DFT results

optB88-vdW run on fcc palladium finished: bulk modulus B = 169 GPa; vs experiment: bulk modulus 181 GPa
PBE0 run on YIG garnet finished: m_spin(Fe) = 4.03 μ_B; vs experiment: ordered moment 3.75 μB (garnet, for Fe, octahedral (a) site, polarized neutron diffraction)